Simulation summary

NOF in P2$_{1}$2$_{1}$2$_{1}$, #19, under 4.5 GPa pressure
functional: LDA
remark: doubtful: the cells may differ in a second way, such as a distortion that only some of them made, so their differences needn't come from the stated change; without LO-TO splitting
highest optical phonon frequency at Γ: 2003 1/cm

Be$_{4}$Si$_{3}$CN$_{8}$ in C2, #5, under uniaxial strain of -3.6% in the [001] direction
functional: r²SCAN
remark: without LO-TO splitting
highest optical phonon frequency at Γ: 1085 1/cm

Ir$_{2}$Nb in I4/mmm, #139
functional: vdW-DF3-opt1
remark: without LO-TO splitting
highest optical phonon frequency at Γ: 181 1/cm

Sn$_{2}$ZnMg$_{3}$O$_{8}$ in R$\bar{3}$m, #166
functional: PBEsol
remark: without LO-TO splitting
highest optical phonon frequency at Γ: 695 1/cm

Li$_{2}$S in Pnma, #62, -1.5% biaxial (100) strain at constant perpendicular cell length
functional: PBEsol
remark: without LO-TO splitting
highest optical phonon frequency at Γ: 492 1/cm
lab value: unstrained Li2S (Fm-3m): highest zone-centre phonon = 373 cm⁻¹ (powder, Raman spectroscopy)

alpha-PbO2-type GeO$_{2}$, +4.5% shear deformation between [010] and [100]
functional: PBEsol
remark: without LO-TO splitting
highest optical phonon frequency at Γ: 793 1/cm
lab value: unstrained GeO2 (rutile, P42/mnm): highest zone-centre phonon = 870 cm⁻¹ (single crystal, nonpolarized backscattering Raman)

AuCu in R-3m
functional: PBEsol
remark: without LO-TO splitting
highest optical phonon frequency at Γ: 225 1/cm

AuIn2 in Fm-3m, +1% biaxial strain in the (110) plane
functional: PBEsol
remark: without LO-TO splitting
highest optical phonon frequency at Γ: 119 1/cm

GaTaTiC in P$\bar{3}$m1, #164, biaxially strained by -3% in the (0001) plane
functional: MACE-MPA-0 (machine-learned potential)
remark: without LO-TO splitting
highest optical phonon frequency at Γ: 613 1/cm

MgZnSe2 in R3m
functional: PBEsol
remark: without LO-TO splitting
highest optical phonon frequency at Γ: 294 1/cm

Nb$_{5}$TiC$_{3}$ in R3, #146
functional: SevenNet-0 (machine-learned potential)
remark: without LO-TO splitting
highest optical phonon frequency at Γ: 598 1/cm

Zn$_{2}$CoY$_{3}$ in P4/mmm, #123
functional: PBEsol
remark: without LO-TO splitting
highest optical phonon frequency at Γ: 186 1/cm